Computed values

Calculations on BaPtO3 in C2/m with r²SCAN yield a formation energy from the elements of -1.72 eV/atom.
Calculations on K₃Ag(CN)₃ in P1̄ with r²SCAN yield a formation energy from the elements of -0.17 eV/atom.
Calculations on C₂ONBr in P1̄ with r2SCAN+rVV10 yield a calculated minimum direct energy gap of 3.14 eV.
Calculations on KZrTi2O6 in P21 with r2SCAN+U yield a calculated density of 4.66 g/cm^3 and a formation energy with respect to competing phases of 71 meV atom⁻¹.
With HSE, we obtain for Li3SbS4 in I-42m a calculated Eg of 3.40 eV.
With r²SCAN, we obtain for NaMnTe₂ in I2₁2₁2₁ a calculated density of 4.35 g/cm^3 and an E_coh of 2.83 eV/atom. In experiments on NaMnTe2 (P3m1), the density is 4.068 g/cm³ (single crystal, X-ray density, single-crystal X-ray diffraction).
Calculations on BaCu₂Se₂ in I4/mmm (ISPIN = 1) with r²SCAN yield a calculated Eg of 0.70 eV. In experiments on BaCu2Se2 (Pnma), the band gap is 1.63 eV (diffuse reflectance).
Calculations on ilmenite-type NaBiO₃ with HSE yield a calculated Eg of 2.69 eV. Measurements on NaBiO3 (R-3) find a band gap of 2.6 eV.
Calculations on Hf2Nb3Co5 in R-3m with r²SCAN yield a formation energy from the elements of -0.22 eV/atom.
Calculations on Rb5I4Br in Amm2 with HSE yield a calculated Eg of 4.69 eV.
With HSE06+D3, we obtain for BaMgZnBi₂ in P3m1 a cell volume per atom of 30.6 Å³/atom.
Calculations on La4PI5 in C2/c with r2SCAN+rVV10 yield a cell volume per atom of 37.4 Å³/atom.